Calculated properties

Formula  Symmetry  System  Method  Remark  Result  measured
Ba2ZrTiO6  P4/mmm, No. 123  -  optB88-vdW  -  hole mass (harmonic mean over directions) 1.242 m_e  -
InAuSb2  P3m1, No. 156  -  RPBE  -  density of states within about 0.2 eV of the Fermi level 0.519 states/eV per atom; mean Fermi velocity 6.533 10⁵ m/s  -
Zr2Fe  I4/mcm  -  PET-OMat-S (machine-learned potential)  -  volume 18.7 Å³ per atom  volume = 19.01 Å³/atom (diffraction)
Si4C3Ge  P-4m2, No. 115  -  DFT (PBE)  -  calculated band gap 0.00 eV  -
CsCl-type CoGa  -  under biaxial strain of -1.5% in the (001) plane  r2SCAN meta-GGA  doubtful: differences from other cells or methods may come from unequal k-meshes, smearings or other settings; without LO-TO splitting  top optical phonon 256 cm⁻¹  -
TiPt2PdSi4  Pm, No. 6  under biaxial strain of -3% in the (001) plane  DFT-LDA  -  volume 14.3 Å³ per atom  -
TiNbN2  R-3m  -  MACE-MPA-0 (machine-learned potential)  -  energy of formation -1.39 eV per atom  -
anti-K2NiF4-type Ca4Bi2O  -  -  HSE06@PBE  -  calculated band gap 1.58 eV  -
B3N2As  C2/m  -  DFT-LDA  -  volume 9.6 Å³ per atom  -
TiWO4  I-4m2, No. 119  -  MS2  -  volume 10.9 Å³ per atom  -
PbSnO2  -  two-dimensional crystal, uniaxial strain εyy = +1%, y in-plane and ⊥ shortest lattice vector  DFT (PBE)  -  calculated band gap 2.42 eV  -
Al2NP  Amm2  -  rVV10  -  energy of formation -0.41 eV per atom  -
Al2SbAs  P-4m2, No. 115  -  DFT (PBEsol)  without LO-TO splitting  top optical phonon 355 cm⁻¹  -
Zr2Ta3  R-3m, No. 166  -  DFT (PBEsol)  -  energy of formation 0.12 eV per atom  -
HfZr2Ta2N5  R-3m, No. 166  -  PET-MAD-S 1.6 (machine-learned potential)  -  lowest optical phonon at the zone centre (negative if imaginary) 78.06 cm⁻¹  -
Hf3Si3N8  R3, No. 146  -  PET-OMat-S (machine-learned potential)  without LO-TO splitting  top optical phonon 899 cm⁻¹  -